First-principles data

Within DFT (r2SCAN), ULiNa2S4 (P2/m) is found to have a cell volume per atom of 21.4 Å³/atom.
Within DFT (r2SCAN), Au2CuMg4 (R-3m) is found to have a bulk elastic modulus of 73 GPa.
Sc3Al3C2O5 (P63/mmc) was studied in DFT (r2SCAN), where its linear pressure coefficient of Eg equals -1.9 meV/GPa, its theoretical V(dE_g/dV) equals 0.36 eV, its theoretical hydrostatic deformation potential of the lowest direct gap (dE/d ln V) equals -1.73 eV and its bulk modulus of elasticity equals 195 GPa.
La3Co2Zn4 (C2/m) was studied in DFT (r2SCAN), where its Zn 3d electron count per atom (filled states) equals 9.9 and its centre of gravity of the occupied Zn 3d states with respect to the Fermi energy equals -7.34 eV.
Within r²SCAN+rVV10, BiTe2Br4 (P-1) is found to have a C24 of -3.3 GPa, a C25 of -0.3 GPa, a C26 of -0.8 GPa, a C34 of 1.2 GPa, a C35 of -0.4 GPa and a C36 of 0.9 GPa.
HgAg2Rb2Cl6 (R-3m) was studied in r²SCAN+rVV10 shifted to the HSE06 gap, where its ordinary refractive index at 589 nm equals 1.95 and its refractive index nc at 589 nm equals 1.84.
Within r²SCAN+rVV10, Tl3MnPu2Se6 (C2/m) is found to have a shortest Mn–Se bond length of 2.74 Å, a shortest Pu–Se bond length of 2.86 Å and a shortest Tl–Se bond length of 3.26 Å.
Within r²SCAN+U shifted to the HSE06 gap, Ga2MnNa2O6 (C2/m) is found to have a static refractive index n(0) of 1.94, an optical permittivity ε_opt of 3.78, an index of refraction at 589 nm of 2.00, a Δn(λ → ∞) of 0.191, a Δn(589 nm) of 0.220 and an Abbe value of 22.
Within DFT (r2SCAN), IrY2CaO6 (P21/c) is found to have a density-of-states mass of conduction electrons of 17 m_0, a conduction band effective density of states Nc at 300 K of 1.7e+21 cm^-3, an energy distance to the next-lowest conduction band with the same spin orientation of 0.00 eV, a hole mass of 3.5 m_0, a hole density-of-states effective mass of 2.9 m_0 and an effective density of states in the valence band at 300 K of 1.3e+20 cm^-3.
Sn4Rh (Ccce) was studied in DFT (r2SCAN), where its Fermi-level DOS including spin-orbit effects equals 0.39 per eV per atom.
Within r²SCAN+U, NiGa2SnO6 (R3) is found to have a bulk-to-shear modulus ratio of 2.32, a P-wave velocity VP of 6.98 km/s, a shear-wave speed cs of 3.65 km/s, an average elastic wave velocity vm of 4.09 km/s, a Debye characteristic temperature of 558 K and a minimal lattice thermal conductivity (k_min) of 1.7 W/m-K.
Within r²SCAN shifted to the HSE06 gap, Fr2In4O7 (P-31m) is found to have a photon energy at which the direct absorption coefficient reaches 1 μm⁻¹ of 2.82 eV, a theoretical optical absorption onset relative to Eg of 0.06 eV, a photon energy at which the direct absorption coefficient reaches 10 μm⁻¹ of 3.89 eV, an optical absorption coefficient for vertical transitions at a wavelength of 589 nm of 0.00 per μm and a η_max of an ideal 0.5 μm thick solar cell (direct transitions only) of 6.6 %.
Within DFT (r2SCAN), TiCu6GeS8 (F-43m) is found to have an E_form of -0.58 eV/atom.
Within r²SCAN shifted to the HSE06 gap, CsGaSe2O8 (P-3) is found to have a static refractive index n(0) of 1.68, an optical permittivity ε_opt of 2.82, an index of refraction at 589 nm of 1.70, a Δn(λ → ∞) of 0.010, a Δn(589 nm) of 0.011 and an Abbe value of 51.
Within r²SCAN+rVV10, Ba2As (Cmc21) is found to have a cell volume per atom of 41.1 Å³/atom. In experiments on Ba2As (I4/mmm), the volume is 38.07 Å³/atom (diffraction).
Within r²SCAN+U, InNi2BiO6 (R3) is found to have a shortest Ni–O bond length of 2.04 Å, a shortest Bi–O bond length of 2.10 Å and a shortest In–O bond length of 2.11 Å.
CaBa3Sb2O9 (C2/c) was studied in hybrid DFT (HSE06), where its theoretical minimum vertical gap between the valence and conduction bands equals 5.25 eV, its theoretical Eg^SOC equals 5.26 eV and its theoretical lowest direct bandgap including spin-orbit interaction equals 5.26 eV.
Within DFT (r2SCAN), Ce2AuSi3 (P-6m2) is found to have a net magnetic moment μ of 0.00 μ_B/atom.
Within DFT (r2SCAN), AuGd2 (Pnma) is found to have a net magnetic moment μ of 0.00 μ_B/atom.
KEuMnH6 (F-43m) was studied in DFT (r2SCAN), where its shortest Mn–H bond length equals 1.65 Å, its shortest Eu–H bond length equals 2.68 Å and its shortest K–H bond length equals 2.68 Å.
Within r²SCAN+U+rVV10, Rb3HgMn2Br9 (P-3m1) is found to have an average spin moment ms per Mn site including the moments it induces of 5 μB.
Within r²SCAN+rVV10, C16H22Ce2O14P4 (P-1) is found to have an E_form of -1.03 eV/atom.
Mo5Ta (C2/m) was studied in DFT (r2SCAN), where its CIE L* equals 81, its CIE 1976 a* coordinate equals 2, its CIELAB b* equals -1 and its metric chroma C*ab equals 2.
Within DFT (r2SCAN), IrNi8 (I4/mmm) is found to have a magnetic moment on the iridium atom of 0.90 μB.